With optB88-vdW, we obtain for Ca2MnN2 (space group C2/m, #12) a maximum local spin moment of 1.880 μ_B.
Calculations on V6WO12 (space group R-3, #148) (in the unit cell of In6WO12) with HSEsol yield a maximum local spin moment of 1.715 μ_B.
With PBEsol, we obtain for MnPtO3 (space group R-3) a maximum local spin moment of 3.919 μ_B.
With PBEsol+U, we obtain for Cs3CuF6 (space group P-1) (at 6 GPa) a maximum local spin moment of 1.170 μ_B.
With r2SCAN+rVV10, we obtain for Rb2CrF5 (space group P4/mmm, #123) ((001) in-plane biaxial strain of +4.5%) a maximum local spin moment of 2.533 μ_B.
Calculations on Rb2VF4 (space group I4/mmm, #139) with EV93 yield a maximum local spin moment of 2.692 μ_B.
Calculations on Ce2TiAlO6 (space group R-3) with HSE06 yield a maximum local spin moment of 0.990 μ_B.
With HSE06, we obtain for MoSSe (space group P21/m, #11) (in the unit cell of SnSSe) a maximum local spin moment of 1.789 μ_B.
Calculations on CuNiGe3O8 (space group Cm, #8) with r2SCAN yield a maximum local spin moment of 1.677 μ_B.
With rVV10, we obtain for CoSi2N2S2 (space group C2/m, #12) (under 2 GPa) a maximum local spin moment of 0.956 μ_B.
Calculations on In2MnSnS4 (space group I-42m, #121) with LDA yield a maximum local spin moment of 4.579 μ_B.
Calculations on Co2GeS4 (space group I-42m, #121) with PBEsol yield a maximum local spin moment of 1.093 μ_B.
Calculations on FePbF6 (space group R-3) (on the lattice of FeSnF6) with HSE06 yield a maximum local spin moment of 4.291 μ_B.
Calculations on FeNi2ZnN (space group P4/mmm, #123) with r2SCAN yield a maximum local spin moment of 2.448 μ_B.
With PBEsol, we obtain for Pd4CuIn (space group P3m1, #156) (in the unit cell of Ag4CuIn) (remark: doubtful) a maximum local spin moment of 0.245 μ_B.
Calculations on hexagonal Gd2O2S with HISS yield a maximum local spin moment of 6.871 μ_B. As measured, it has an ordered moment of 6.78 μB (powder, for Gd, 1.8 K, magnetisation plateau above 12 T).